Formula  Symmetry  System  Theory  Remark  Highest Γ-point phonon frequency [cm⁻¹]  observed
SnCuSr  #194  on the lattice of SrCuGe  DFT-HSE06  without LO-TO splitting  268  -
Sn2AuCu2Ag  #107  -  DFT-PBEsol  without LO-TO splitting  187  -
Hg2CdMgSe4  #121  +1.6% uniaxial strain along [100], other dimensions held  PBE0  without LO-TO splitting  264  -
Hf2GeN  #194  -1.2% biaxial strain in the (0001) plane  SevenNet-l3i5 (machine-learned potential)  without LO-TO splitting  418  -
CuAuNi2  #65  -  DFT-HSE06  doubtful; without LO-TO splitting  231  -
HgCdSr4As4  #8  -0.5% biaxial strain in the (001) plane  DFT-HSE06  without LO-TO splitting  183  -
NiNb4  #69  at 12 GPa  DFT-PBEsol  without LO-TO splitting  279  -
AlLa2Si2  #71  -  DFT-HSE06  without LO-TO splitting  334  -
TaZr2  P6/mmm  -  DFT (LDA)  without LO-TO splitting  186  -
Sr4Zn2SbAsBi2  #8  -  PET-OMAD-S (machine-learned potential)  without LO-TO splitting  216  -
ZnIrBa2O6  #225  -2% biaxial strain in the (001) plane  PET-OMat-S (machine-learned potential)  not the ground state; without LO-TO splitting  722  -
Al2In2PAsSb2  Cm  -0.5% uniaxial strain along [100]  MACE-MPA-0 (machine-learned potential)  without LO-TO splitting  337  -
CuCoWTi  #47  +2% uniaxial strain along [001], other dimensions held  HISS  without LO-TO splitting  345  -
HgTe (mercury(II) telluride)  #216  +1% uniaxial strain along [111]  Stillinger-Weber (force field)  without LO-TO splitting  171  HgTe (zinc blende, F-43m): highest zone-centre phonon = 116 cm⁻¹ (film, 1.5 K, resonant Raman scattering)
Hg2CdS2Se  #160  -  PET-OMAD-S (machine-learned potential)  without LO-TO splitting  279  -
TaHf3N  #221  -  SG4  without LO-TO splitting  547  -
BiScS3  #161  -0.8% uniaxial strain along [1-100]  DFT-PBEsol  without LO-TO splitting  337  -
ZrAl3-type InPd3  #139  -1% biaxial strain in the (100) plane  DFT-PBEsol  without LO-TO splitting  214  -
YLaK2O4  #10  +1.12% shear strain between [010] and [001]  r²SCAN+D3(BJ)  without LO-TO splitting  492  -
chalcopyrite lithium selenoindate  #122  -  r²SCAN+D4  without LO-TO splitting  355  -
TaRu5  P-62m  -  DFT-PBEsol  without LO-TO splitting  226  -
SeO2 (selenious anhydride)  #26  +1% uniaxial strain along [010]  HSE06+D3  without LO-TO splitting  960  -
ZnCoZrSc  #99  +1.5% shear strain between [001] and [100]  DFT-r2SCAN  without LO-TO splitting  246  -
V2Fe  P-3m1  -  DFT-r2SCAN  without LO-TO splitting  319  -